At the r2SCAN+U level, K$_2$CrO$_3$ [C2/c] (remark: the magnetic order is undecided) shows a maximum atomic magnetic moment μ$_{max}$ of 1.57 μB, a magnetization of 0.25 T and a FM stabilisation energy against the most favourable competing order of 0.0 meV per magnetic atom.
According to DFT (r2SCAN), Na2FeIO6 [R-3] has a maximum atomic magnetic moment μ$_{max}$ of 3.87 μB, a magnetization of 0.00 T and a FM stabilisation energy against the most favourable competing order of -66 meV per magnetic atom.
At the hybrid DFT (HSE06) level, MgFe2O4 [Cmcm] shows a maximum atomic magnetic moment μ$_{max}$ of 3.94 μB, a magnetization of 0.00 T and a FM stabilisation energy against the most favourable competing order of -93 meV per magnetic atom. Experiment gives MgFe2O4 (spinel, Fd-3m) an ordered moment of 2.48 μB (for Fe, Fe3+ on octahedral B site, 14 mol% Mg on A sites, neutron diffraction) and a saturation magnetisation of 0.138 T (298 K, depends on heat treatment).
According to r2SCAN+D4, CuBr2 [C2/m] has a maximum atomic magnetic moment μ$_{max}$ of 0.47 μB, a magnetization of 0.00 T and a FM stabilisation energy against the most favourable competing order of -32 meV per magnetic atom. As measured, CuBr2 (C2/m) has an ordered moment of 0.39 μB (for Cu, at 1.8 K, by neutron diffraction, on a powder).
At the DFT (r2SCAN) level, CrIrSbO$_6$ [P$\bar{4}$2$_1$m] shows a maximum atomic magnetic moment μ$_{max}$ of 2.31 μB, a magnetization of 0.00 T and a FM stabilisation energy against the most favourable competing order of -4 meV per magnetic atom.
According to r2SCAN+U, LiVTc$_2$O$_6$ [P1] has a maximum atomic magnetic moment μ$_{max}$ of 1.46 μB and a magnetization of 0.00 T.
At the DFT (r2SCAN) level, PrCrGe3 [P63/mmc] (remark: 4f moments left out) shows a maximum atomic magnetic moment μ$_{max}$ of 2.75 μB, a magnetization of 0.00 T, an absolute spin polarisation at the Fermi level of 0.0 % and a FM stabilisation energy against the most favourable competing order of -62 meV per magnetic atom.
At the DFT (r2SCAN) level, SrMn2Si2 [I4/mmm] shows a maximum atomic magnetic moment μ$_{max}$ of 3.65 μB, a magnetization of 0.00 T, an absolute spin polarisation at the Fermi level of 0.0 % and a FM stabilisation energy against the most favourable competing order of -314.5 meV per magnetic atom.
At the DFT (PBE) level, Ni2In-type MnCoSi shows a maximum atomic magnetic moment μ$_{max}$ of 2.46 μB, a magnetization of 0.00 T, an absolute spin polarisation at the Fermi level of 0.0 % and a FM stabilisation energy against the most favourable competing order of -5 meV per magnetic atom. In the lab, MnCoSi (TiNiSi type, Pnma) shows an ordered moment of 2.6 μB (for Mn).
According to DFT (r2SCAN), GdAl4 [I4/mmm] has a maximum atomic magnetic moment μ$_{max}$ of 7.20 μB, a magnetization of 0.00 T, an absolute spin polarisation at the Fermi level of 0.0 % and a FM stabilisation energy against the most favourable competing order of -29 meV per magnetic atom.
According to r2SCAN+U, RuVF$_6$ [P$\bar{1}$] (remark: the magnetic order is undecided) has a maximum atomic magnetic moment μ$_{max}$ of 1.52 μB and a magnetization of 0.12 T.
According to r2SCAN+U, Li$_3$MnFe$_2$F$_{12}$ [I4$_1$md] has a maximum atomic magnetic moment μ$_{max}$ of 4.03 μB, a magnetization of 0.00 T and a FM stabilisation energy against the most favourable competing order of -39 meV per magnetic atom.
At the DFT (r2SCAN) level, Li$_2$CrH$_4$ [I4/mmm] shows a maximum atomic magnetic moment μ$_{max}$ of 2.58 μB, a magnetization of 0.68 T and a FM stabilisation energy against the most favourable competing order of 9 meV per magnetic atom.
At the DFT (r2SCAN) level, HfMn$_2$Ge$_2$ [I4/mmm] shows a maximum atomic magnetic moment μ$_{max}$ of 2.61 μB, a magnetization of 0.74 T, an absolute spin polarisation at the Fermi level of 6 % and a FM stabilisation energy against the most favourable competing order of 34 meV per magnetic atom.
According to r2SCAN+U, Rb$_2$FeI$_3$Br [P2$_1$] (remark: the magnetic order is undecided) has a maximum atomic magnetic moment μ$_{max}$ of 3.55 μB, a magnetization of 0.14 T and a FM stabilisation energy against the most favourable competing order of 0.0 meV per magnetic atom.
At the DFT (r2SCAN) level, Y$_2$Fe$_2$B$_2$C [C2/m] shows a maximum atomic magnetic moment μ$_{max}$ of 0.63 μB, a magnetization of 0.00 T, an absolute spin polarisation at the Fermi level of 0.0 % and a FM stabilisation energy against the most favourable competing order of -7 meV per magnetic atom.
At the DFT (r2SCAN) level, YbSb2O4Cl [Pnc2] (remark: the magnetic order is undecided) shows a maximum atomic magnetic moment μ$_{max}$ of 0.91 μB, a magnetization of 0.09 T and a FM stabilisation energy against the most favourable competing order of 0.0 meV per magnetic atom.
At the r2SCAN+U level, K$_2$UCmO$_6$ [I4/mmm] (remark: the magnetic order is undecided) shows a maximum atomic magnetic moment μ$_{max}$ of 5.43 μB, a magnetization of 0.00 T and a FM stabilisation energy against the most favourable competing order of 0.0 meV per magnetic atom.
At the r2SCAN+rVV10 level, CsCr$_2$F$_6$ [Imma] (remark: the magnetic order is undecided) shows a maximum atomic magnetic moment μ$_{max}$ of 2.88 μB, a magnetization of 0.58 T, an absolute spin polarisation at the Fermi level of 100 % and a FM stabilisation energy against the most favourable competing order of 3 meV per magnetic atom.
According to DFT (r2SCAN), CuNi3O4 [Pm-3m] has a maximum atomic magnetic moment μ$_{max}$ of 1.58 μB, a magnetization of 0.00 T and a FM stabilisation energy against the most favourable competing order of -152 meV per magnetic atom.
According to DFT (PBE), FeRhGe [Pnma] has a maximum atomic magnetic moment μ$_{max}$ of 2.54 μB, a magnetization of 0.00 T, an absolute spin polarisation at the Fermi level of 0.0 % and a FM stabilisation energy against the most favourable competing order of -2 meV per magnetic atom.
At the DFT (PBE) level, Sc$_3$Sn [Pm$\bar{3}$m] shows a maximum atomic magnetic moment μ$_{max}$ of 0.49 μB, a magnetization of 0.26 T, an absolute spin polarisation at the Fermi level of 24 % and a FM stabilisation energy against the most favourable competing order of 21 meV per magnetic atom.
At the DFT (PBE) level, Eu3(PO4)2 [R-3m] shows a maximum atomic magnetic moment μ$_{max}$ of 6.78 μB, a magnetization of 1.43 T and a FM stabilisation energy against the most favourable competing order of 1.4 meV per magnetic atom.
At the DFT (r2SCAN) level, CeNi2Al5 [Immm] shows a maximum atomic magnetic moment μ$_{max}$ of 0.89 μB and an absolute spin polarisation at the Fermi level of 19 %.